crystal, space group, experiment, theory, remark, result
MoZn3, Pm-3m, -, r2SCAN, "metallic, and in good metals electrons carry most of the heat", electronic thermal conductivity LσT at 300 K (Wiedemann–Franz) 80 W/(m K); ratio of bulk to shear moduli (K/G) 1.73; longitudinal sound velocity 5.61 km/s; transverse speed of sound 3.20 km/s; average elastic wave velocity v_m 3.56 km/s; Debye temperature θ_D 440 K; minimum lattice thermal conductivity 1.2 W/(m K)
LaAl2Ge2, P-3m1, "Debye temperature = 306 K (calorimetric, Cp/T against T² fit below about 8 K)", r2SCAN, "metallic, and in good metals electrons carry most of the heat", electronic thermal conductivity LσT at 300 K (Wiedemann–Franz) 30 W/(m K); ratio of bulk to shear moduli (K/G) 1.89; longitudinal sound velocity 5.00 km/s; transverse speed of sound 2.79 km/s; average elastic wave velocity v_m 3.11 km/s; Debye temperature θ_D 328 K; minimum lattice thermal conductivity 0.74 W/(m K)
Laves phase Mg2Cu3Si, -, -, r2SCAN, "metallic, and in good metals electrons carry most of the heat", electronic thermal conductivity LσT at 300 K (Wiedemann–Franz) 100 W/(m K); ratio of bulk to shear moduli (K/G) 1.52; longitudinal sound velocity 6.24 km/s; transverse speed of sound 3.70 km/s; average elastic wave velocity v_m 4.09 km/s; Debye temperature θ_D 506 K; minimum lattice thermal conductivity 1.3 W/(m K)
Fe4Zn5, I4/mmm, -, r2SCAN, "metallic, and in good metals electrons carry most of the heat", "electronic contribution to the thermal conductivity (WF law, PBEsol, 300 K) 67 W/(m K); ratio of bulk to shear moduli (K/G) 2.53; longitudinal sound velocity 4.93 km/s; transverse speed of sound 2.51 km/s; average elastic wave velocity v_m 2.81 km/s; Debye temperature θ_D 358 K; minimum lattice thermal conductivity 1.0 W/(m K)"
Ni3RhSi4, Pm, -, r2SCAN, "metallic, and in good metals electrons carry most of the heat", electronic thermal conductivity LσT at 300 K (Wiedemann–Franz) 20 W/(m K); ratio of bulk to shear moduli (K/G) 2.22; longitudinal sound velocity 6.80 km/s; transverse speed of sound 3.61 km/s; average elastic wave velocity v_m 4.03 km/s; Debye temperature θ_D 518 K; minimum lattice thermal conductivity 1.5 W/(m K)
Zr2NbPd, P4/mmm, -, r2SCAN, "metallic, and in good metals electrons carry most of the heat", electronic thermal conductivity LσT at 300 K (Wiedemann–Franz) 26 W/(m K); ratio of bulk to shear moduli (K/G) 3.22; longitudinal sound velocity 4.85 km/s; transverse speed of sound 2.27 km/s; average elastic wave velocity v_m 2.56 km/s; Debye temperature θ_D 284 K; minimum lattice thermal conductivity 0.73 W/(m K)
Ti4CSb2N, P-3m1, -, r2SCAN, "metallic, and in good metals electrons carry most of the heat", electronic thermal conductivity LσT at 300 K (Wiedemann–Franz) 31 W/(m K); ratio of bulk to shear moduli (K/G) 2.44; longitudinal sound velocity 6.03 km/s; transverse speed of sound 3.10 km/s; average elastic wave velocity v_m 3.48 km/s; Debye temperature θ_D 422 K; minimum lattice thermal conductivity 1.1 W/(m K)
Zr3NiIrCuAl3, P-6, -, r2SCAN, "metallic, and in good metals electrons carry most of the heat", electronic thermal conductivity LσT at 300 K (Wiedemann–Franz) 15 W/(m K); ratio of bulk to shear moduli (K/G) 2.05; longitudinal sound velocity 5.76 km/s; transverse speed of sound 3.13 km/s; average elastic wave velocity v_m 3.49 km/s; Debye temperature θ_D 408 K; minimum lattice thermal conductivity 1.0 W/(m K)
Pd5ZnP, P4/mmm, -, r2SCAN, "metallic, and in good metals electrons carry most of the heat", electronic thermal conductivity LσT at 300 K (Wiedemann–Franz) 60 W/(m K); ratio of bulk to shear moduli (K/G) 2.89; longitudinal sound velocity 5.03 km/s; transverse speed of sound 2.45 km/s; average elastic wave velocity v_m 2.75 km/s; Debye temperature θ_D 334 K; minimum lattice thermal conductivity 0.92 W/(m K)
Zr5Zn, P4/mmm, -, r2SCAN, "metallic, and in good metals electrons carry most of the heat", electronic thermal conductivity LσT at 300 K (Wiedemann–Franz) 9.3 W/(m K); ratio of bulk to shear moduli (K/G) 2.71; longitudinal sound velocity 4.58 km/s; transverse speed of sound 2.28 km/s; average elastic wave velocity v_m 2.56 km/s; Debye temperature θ_D 272 K; minimum lattice thermal conductivity 0.65 W/(m K)
Zr3Zn3N, Fd-3m, -, r2SCAN, "metallic, and in good metals electrons carry most of the heat", electronic thermal conductivity LσT at 300 K (Wiedemann–Franz) 5.9 W/(m K); ratio of bulk to shear moduli (K/G) 1.61; longitudinal sound velocity 5.91 km/s; transverse speed of sound 3.44 km/s; average elastic wave velocity v_m 3.82 km/s; Debye temperature θ_D 453 K; minimum lattice thermal conductivity 1.1 W/(m K)
NiPtGe, P4/nmm, -, r2SCAN, "metallic, and in good metals electrons carry most of the heat", electronic thermal conductivity LσT at 300 K (Wiedemann–Franz) 64 W/(m K); ratio of bulk to shear moduli (K/G) 4.58; longitudinal sound velocity 4.44 km/s; transverse speed of sound 1.83 km/s; average elastic wave velocity v_m 2.07 km/s; Debye temperature θ_D 258 K; minimum lattice thermal conductivity 0.79 W/(m K)
La4In2O, I4/mmm, -, r2SCAN, "metallic, and in good metals electrons carry most of the heat", "electronic contribution to the thermal conductivity (WF law, PBEsol, 300 K) 6.5 W/(m K); ratio of bulk to shear moduli (K/G) 2.13; longitudinal sound velocity 3.82 km/s; transverse speed of sound 2.05 km/s; average elastic wave velocity v_m 2.29 km/s; Debye temperature θ_D 219 K; minimum lattice thermal conductivity 0.45 W/(m K)"
MnFe3Co4, Im-3m, -, r2SCAN, "metallic, and in good metals electrons carry most of the heat", "electronic contribution to the thermal conductivity (WF law, PBEsol, 300 K) 180 W/(m K); ratio of bulk to shear moduli (K/G) 1.63; longitudinal sound velocity 6.69 km/s; transverse speed of sound 3.89 km/s; average elastic wave velocity v_m 4.31 km/s; Debye temperature θ_D 569 K; minimum lattice thermal conductivity 1.6 W/(m K)"
L12 Ni3Ge, Pm-3m, -, r2SCAN, "metallic, and in good metals electrons carry most of the heat", electronic thermal conductivity LσT at 300 K (Wiedemann–Franz) 19 W/(m K); ratio of bulk to shear moduli (K/G) 2.19; longitudinal sound velocity 6.08 km/s; transverse speed of sound 3.24 km/s; average elastic wave velocity v_m 3.62 km/s; Debye temperature θ_D 485 K; minimum lattice thermal conductivity 1.4 W/(m K)
HfCuGa2, P4/mmm, -, r2SCAN, "metallic, and in good metals electrons carry most of the heat", electronic thermal conductivity LσT at 300 K (Wiedemann–Franz) 51 W/(m K); ratio of bulk to shear moduli (K/G) 1.74; longitudinal sound velocity 4.72 km/s; transverse speed of sound 2.69 km/s; average elastic wave velocity v_m 2.99 km/s; Debye temperature θ_D 356 K; minimum lattice thermal conductivity 0.90 W/(m K)
HfTaNi6, P-6m2, -, r2SCAN, "metallic, and in good metals electrons carry most of the heat", electronic thermal conductivity LσT at 300 K (Wiedemann–Franz) 31 W/(m K); ratio of bulk to shear moduli (K/G) 2.38; longitudinal sound velocity 5.37 km/s; transverse speed of sound 2.79 km/s; average elastic wave velocity v_m 3.12 km/s; Debye temperature θ_D 403 K; minimum lattice thermal conductivity 1.1 W/(m K)
CoAuSn4, P4/mmm, -, r2SCAN, "metallic, and in good metals electrons carry most of the heat", electronic thermal conductivity LσT at 300 K (Wiedemann–Franz) 39 W/(m K); ratio of bulk to shear moduli (K/G) 3.37; longitudinal sound velocity 3.50 km/s; transverse speed of sound 1.61 km/s; average elastic wave velocity v_m 1.82 km/s; Debye temperature θ_D 192 K; minimum lattice thermal conductivity 0.47 W/(m K)
LaMgPd2P2, P-3m1, -, r2SCAN, "metallic, and in good metals electrons carry most of the heat", electronic thermal conductivity LσT at 300 K (Wiedemann–Franz) 15 W/(m K); ratio of bulk to shear moduli (K/G) 3.23; longitudinal sound velocity 4.53 km/s; transverse speed of sound 2.12 km/s; average elastic wave velocity v_m 2.39 km/s; Debye temperature θ_D 269 K; minimum lattice thermal conductivity 0.70 W/(m K)
Ti2C, Fd-3m, -, r2SCAN, "metallic, and in good metals electrons carry most of the heat", electronic thermal conductivity LσT at 300 K (Wiedemann–Franz) 27 W/(m K); ratio of bulk to shear moduli (K/G) 1.85; longitudinal sound velocity 7.55 km/s; transverse speed of sound 4.23 km/s; average elastic wave velocity v_m 4.71 km/s; Debye temperature θ_D 591 K; minimum lattice thermal conductivity 1.6 W/(m K)
WPt2, Cmcm, -, r2SCAN, "metallic, and in good metals electrons carry most of the heat", electronic thermal conductivity LσT at 300 K (Wiedemann–Franz) 32 W/(m K); ratio of bulk to shear moduli (K/G) 3.08; longitudinal sound velocity 4.64 km/s; transverse speed of sound 2.21 km/s; average elastic wave velocity v_m 2.49 km/s; Debye temperature θ_D 299 K; minimum lattice thermal conductivity 0.82 W/(m K)
Ti4ZnC2S, P-6m2, -, r2SCAN, "metallic, and in good metals electrons carry most of the heat", "electronic contribution to the thermal conductivity (WF law, PBEsol, 300 K) 21 W/(m K); ratio of bulk to shear moduli (K/G) 1.62; longitudinal sound velocity 7.43 km/s; transverse speed of sound 4.32 km/s; average elastic wave velocity v_m 4.80 km/s; Debye temperature θ_D 605 K; minimum lattice thermal conductivity 1.6 W/(m K)"
AgAu3, I4/mmm, -, r2SCAN, "metallic, and in good metals electrons carry most of the heat", electronic thermal conductivity LσT at 300 K (Wiedemann–Franz) 220 W/(m K); ratio of bulk to shear moduli (K/G) 5.68; longitudinal sound velocity 3.22 km/s; transverse speed of sound 1.22 km/s; average elastic wave velocity v_m 1.38 km/s; Debye temperature θ_D 158 K; minimum lattice thermal conductivity 0.47 W/(m K)
Sc3PdAg2, P4/mmm, -, r2SCAN, "metallic, and in good metals electrons carry most of the heat", electronic thermal conductivity LσT at 300 K (Wiedemann–Franz) 35 W/(m K); ratio of bulk to shear moduli (K/G) 2.96; longitudinal sound velocity 4.65 km/s; transverse speed of sound 2.25 km/s; average elastic wave velocity v_m 2.52 km/s; Debye temperature θ_D 281 K; minimum lattice thermal conductivity 0.71 W/(m K)
BaZnAlSi2, I-4m2, -, r2SCAN, "metallic, and in good metals electrons carry most of the heat", electronic thermal conductivity LσT at 300 K (Wiedemann–Franz) 17 W/(m K); ratio of bulk to shear moduli (K/G) 2.19; longitudinal sound velocity 4.79 km/s; transverse speed of sound 2.55 km/s; average elastic wave velocity v_m 2.85 km/s; Debye temperature θ_D 308 K; minimum lattice thermal conductivity 0.73 W/(m K)
Mo2Rh, I4/mmm, -, r2SCAN, "metallic, and in good metals electrons carry most of the heat", electronic thermal conductivity LσT at 300 K (Wiedemann–Franz) 78 W/(m K); ratio of bulk to shear moduli (K/G) 3.79; longitudinal sound velocity 5.89 km/s; transverse speed of sound 2.60 km/s; average elastic wave velocity v_m 2.94 km/s; Debye temperature θ_D 355 K; minimum lattice thermal conductivity 1.0 W/(m K)
Hf2C, Fd-3m, -, r2SCAN, "metallic, and in good metals electrons carry most of the heat", electronic thermal conductivity LσT at 300 K (Wiedemann–Franz) 24 W/(m K); ratio of bulk to shear moduli (K/G) 1.95; longitudinal sound velocity 4.55 km/s; transverse speed of sound 2.51 km/s; average elastic wave velocity v_m 2.80 km/s; Debye temperature θ_D 328 K; minimum lattice thermal conductivity 0.82 W/(m K)
Mg3AuN, Pm-3m, -, r2SCAN, "metallic, and in good metals electrons carry most of the heat", electronic thermal conductivity LσT at 300 K (Wiedemann–Franz) 58 W/(m K); ratio of bulk to shear moduli (K/G) 1.73; longitudinal sound velocity 5.15 km/s; transverse speed of sound 2.94 km/s; average elastic wave velocity v_m 3.27 km/s; Debye temperature θ_D 393 K; minimum lattice thermal conductivity 1.0 W/(m K)
PrCu4Al8, I4/mmm, -, r2SCAN, "metallic, and in good metals electrons carry most of the heat", electronic thermal conductivity LσT at 300 K (Wiedemann–Franz) 53 W/(m K); ratio of bulk to shear moduli (K/G) 1.54; longitudinal sound velocity 6.37 km/s; transverse speed of sound 3.76 km/s; average elastic wave velocity v_m 4.16 km/s; Debye temperature θ_D 499 K; minimum lattice thermal conductivity 1.3 W/(m K)
Sc2AsSe, R-3m, -, r2SCAN, "metallic, and in good metals electrons carry most of the heat", electronic thermal conductivity LσT at 300 K (Wiedemann–Franz) 38 W/(m K); ratio of bulk to shear moduli (K/G) 1.50; longitudinal sound velocity 5.80 km/s; transverse speed of sound 3.45 km/s; average elastic wave velocity v_m 3.82 km/s; Debye temperature θ_D 415 K; minimum lattice thermal conductivity 0.94 W/(m K)
ScZrIn6, P4/mmm, -, r2SCAN, "metallic, and in good metals electrons carry most of the heat", electronic thermal conductivity LσT at 300 K (Wiedemann–Franz) 40 W/(m K); ratio of bulk to shear moduli (K/G) 3.33; longitudinal sound velocity 3.66 km/s; transverse speed of sound 1.69 km/s; average elastic wave velocity v_m 1.91 km/s; Debye temperature θ_D 201 K; minimum lattice thermal conductivity 0.49 W/(m K)
Sr3Ir4Ga4, I-43m, -, r2SCAN, "metallic, and in good metals electrons carry most of the heat", electronic thermal conductivity LσT at 300 K (Wiedemann–Franz) 9.4 W/(m K); ratio of bulk to shear moduli (K/G) 2.40; longitudinal sound velocity 4.26 km/s; transverse speed of sound 2.21 km/s; average elastic wave velocity v_m 2.47 km/s; Debye temperature θ_D 266 K; minimum lattice thermal conductivity 0.63 W/(m K)